Calculated properties

DFT-LDA gives In$_2$AlNP$_2$(11-20) in P3m1, #156 (5.8 Å film) a conduction band minimum below the vacuum level of 4.72 eV.
DFT-LDA gives a two-dimensional crystal of cadmium iodide (CdI$_2$) in R3m, #160 (2 layers) a conduction band minimum below the vacuum level of 4.33 eV.
DFT-LDA predicts that the (110) surface of rutile TiO2 in P42/mnm (9.7 Å film) has a conduction band minimum below the vacuum level of 6.33 eV. Experiment gives TiO2 (rutile, P42/mnm) an electron affinity of 3.9 eV (approximate).
DFT (PBE) predicts that the (110) face of carbon (C) in Fd-3m, #227 (5.1 Å film, hydrogen-capped) has a conduction band minimum below the vacuum level of 1.15 eV.
HSE06@PBE predicts that ordered Ga$_{0.8}$Al$_{0.2}$As(11-20) in Cm, #8 (8.1 Å film) has a conduction band minimum below the vacuum level of 3.74 eV.
DFT-LDA gives a slab model of the (001) surface of hafnium oxide (HfO$_2$) (about 10 Å thick) a conduction band minimum below the vacuum level of 2.81 eV.
DFT (PBE) predicts that a slab model of the (11-20) surface of NaCrSe$_2$ (about 8 Å thick (on the ordered crystal's own axes)) has a conduction band minimum below the vacuum level of 4.08 eV.
DFT (PBEsol) predicts that the (10-10) face of indium nitride (InN) (15.5 Å film) has a conduction band minimum below the vacuum level of 5.07 eV. Measurements on InN (P63mc) find an electron affinity of 5.8 eV (approximate).
DFT (PBE) predicts that ordered In$_{0.6}$Al$_{0.4}$As$_{0.4}$Sb$_{0.6}$(100) in Imm2, #44 (4.4 Å film) has a conduction band minimum below the vacuum level of 3.89 eV.
BLYP predicts that wurtzite copper(I) chloride(10-10) in P6$_3$mc, #186 (13.2 Å film) has a conduction band minimum below the vacuum level of 4.05 eV.
DFT (PBEsol) gives a slab model of the (0001) surface of silicon nitride (Si$_3$N$_4$) (about 7 Å thick) a conduction band minimum below the vacuum level of 3.89 eV.
rev-vdW-DF2 gives a sheet of alpha-SnSe in Pnma (2 layers) a conduction band minimum below the vacuum level of 3.74 eV. Experimentally, SnSe (orthorhombic (GeS-type, Pnma)) has an electron affinity of 4.03 eV ((100) face, photoemission plus optical absorption).